DFT results

* Sb<sub>2</sub>Se<sub>2</sub>Te (space group R3m): MACE-MPA-0+D3(BJ) (machine-learned potential) cell volume per atom 28 Å³/atom; vs measured: volume 28.79 Å³/atom (diffraction)
* TaNbO<sub>5</sub> (tantalum niobium oxide) (space group Pmn2<sub>1</sub>), (100) face, 9.6 Å thick layer: DFT (r2SCAN) ionization potential (IP) 6.5 eV
* manganous sulfide (space group R-3m), neutral nitrogen interstitial, 28-site supercell: PBE+U total magnetic moment per cell 1 μ_B, maximum spin magnetic moment on a single atom 4.456 μ_B
* ordered W<sub>0.75</sub>Mo<sub>0.25</sub>Te<sub>2</sub> (space group Pm): DFT (LDA) density of states within about 0.4 eV of the Fermi energy 0.321 states/eV per atom
* PaS<sub>2</sub> (protactinium sulfide) (space group Fm-3m): DFT-PBEsol highest zone-center phonon frequency of the computed cell 309.0 1/cm, maximum spin magnetic moment on a single atom 0.749 μ_B
* WMoSeTe<sub>3</sub> (space group P3m1), neutral tellurium vacancy (site 1 of 3), 24-site supercell: HSE06@PBE (remark: doubtful: the step to a band edge, which was taken from another method's bands, may not hold here) calculated maximum gap around the Fermi energy 0.636 eV, calculated electronic gap between occupied and empty levels 0.636 eV
* Zn<sub>4</sub>Se<sub>2</sub>STe (space group Pm), neutral tellurium on the selenium site (site 1 of 2), 32-site supercell: DFT-PBEsol mean radial shift ⟨Δr⟩ of the defect's first neighbours (negative if inward) 0.123 Å, maximum host-atom displacement Δr<sub>max</sub> 0.141 Å
* AgTlSe (silver thallium selenide) (space group Pnma): PBE0@PBE calculated minimum direct band gap 1.863 eV
* MnP-type PdGe (space group Pnma), (010) surface, 5.3 Å film: DFT-PBEsol (remark: doubtful: it includes the strain energy of another functional's geometry) surface formation energy 1.2 J m-2
* ZrTe2 (space group P-3m1), under +1% of biaxial strain in the (0001) plane: SCAN density of states within about 0.4 eV of the Fermi energy 0.285 states/eV per atom
* ordered MoS<sub>1.25</sub>Se<sub>0.75</sub> (space group P3m1), iron on the molybdenum site (site 3 of 4), x_Fe = 25%: rev-vdW-DF2 (remark: doubtful: the moment doesn't fit the electron count, so bands are partly filled on this k-mesh) total magnetic moment per cell 1.336 μ_B, maximum spin magnetic moment on a single atom 1.329 μ_B
* ordered Hf<sub>0.5</sub>Zr<sub>0.5</sub>N (space group P4/mmm), (110) face, 6.9 Å thick layer: DFT-PBE workfunction 2.3 eV